DFT results

According to DFT (PBEsol), Fe2Pt3Ni3 (space group P4mm, tetragonal) (-1% uniaxial strain along [001]) (remark: doubtful) has a uniaxial normal stress (compression negative) of -1.780 GPa.
At the Stillinger-Weber (force field) level, Cd2Hg2S3Se (space group Pmm2, orthorhombic) shows a bulk modulus B0 of 61 GPa.
At the vdW-DF level, graphite (C) (space group P6_3/mmc, hexagonal) (+1% biaxial strain in the (0001) plane) (remark: doubtful) shows a wavenumber of the lowest-lying optical phonon at the Brillouin zone centre (negative if imaginary) of -43.05 cm⁻¹.
At the DFT (PBEsol) level, ZrTiSe4 (space group Cmmm, orthorhombic) shows a density ρ of 5.270 g cm⁻³, a mean nearest-neighbor separation of 2.545 angstrom, a lattice parameter a of 8.871 angstrom, a unit-cell edge length b of 8.947 angstrom, a lattice constant c of 3.612 angstrom and a ⟨dNN⟩ (Se site, 3-fold coordination) of 2.585 angstrom.
At the rSCAN level, CaAgAs (space group P6_3/mmc, hexagonal) (remark: doubtful: it includes the strain energy of another functional's geometry) shows a formation energy from the elements of -0.85 eV/atom.
When Ag3Sb (Pmm2) is measured, the volume is 18.69 Å³/atom (diffraction). According to DFT (PBEsol), Ag3Sb (space group Pmm2) has a V/N of 18.8 Å^3/atom.
According to DFT (PBEsol), Ga2PSb (space group R3m) (at 8 GPa) has a V/N of 21.9 Å^3/atom.
As measured, Si (Fd-3m) has a Knoop hardness of 1100 kgf/mm² (298 K), a longitudinal speed of sound of 8430 m/s, a transverse speed of sound of 5.34 km/s and a Debye temperature of 647 K (diamond, 0 K). According to PET-OMAD-S (machine-learned potential), diamond cubic Si (space group Fd-3m, cubic) has a theoretical Vickers hardness (Hv, empirical model) of 7.661 GPa, a longitudinal wave speed cL in a polycrystal of 8.176 km s⁻¹, a polycrystalline shear wave velocity of 4.671 km s⁻¹ and a Debye temperature ΘD from the average sound velocity of 568.8 K.
At the GW (G0W0 from PBE) level, ScB3N4 (space group P3m1, trigonal) shows a computed energy gap of 2.78 eV.
At the DFT-LDA level, L12 NbRu3 (space group Pm-3m, cubic) (at 7.5 GPa) shows a bulk modulus B0 of 349 GPa.
According to DFT (PBEsol), Co3Zn2 (space group R-3m) (no spin) has a computed energy gap of 0.00 eV.
Experiment gives Fe (Im-3m) a shear modulus of 81.6 GPa (293 K, soft), a Young's modulus of 212 GPa (polycrystal, 293 K, flexural resonance) and a C11 of 234 GPa (bcc, single crystal, 298 K). According to DFT (PBEsol), bcc Fe has an electronic DOS in a window of about ±0.2 eV centered on the Fermi energy of 0.948 states/eV per atom, a mean carrier speed at the Fermi energy of 4.152 10⁵ m/s, a spin polarization near EF of 44.59 %, a Hill shear modulus of 102.1 GPa, a modulus of elasticity (Hill average) of 264.8 GPa and an elastic modulus C11 of 316.6 GPa.
At the r2SCAN meta-GGA level, Hg6SSe5 (space group Cm, monoclinic) (remark: doubtful) shows a formation energy from the elements of -0.23 eV/atom.
At the MACE-MPA-0 (machine-learned potential) level, TiTaWCo9 (space group P4mm) shows a Hill shear modulus of 119.3 GPa, a modulus of elasticity (Hill average) of 303.9 GPa, an elastic modulus C11 of 338.9 GPa, an elastic modulus C12 of 168.8 GPa, an elastic modulus C13 of 168.4 GPa and an elastic modulus C33 of 327.6 GPa.
As measured, CeAg2Ge2 (I4/mmm) has a volume of 20.30 Å³/atom (diffraction). According to DFT (PBEsol), CeAg2Ge2 (space group I4/mmm, tetragonal) has a V/N of 19.6 Å^3/atom.
According to mBJ, GeZr2O6 (space group C2, monoclinic) (+1.5% uniaxial strain along [001], other dimensions held) (remark: doubtful) has a hole conductivity effective mass (directional harmonic mean) of 4.401 m_e.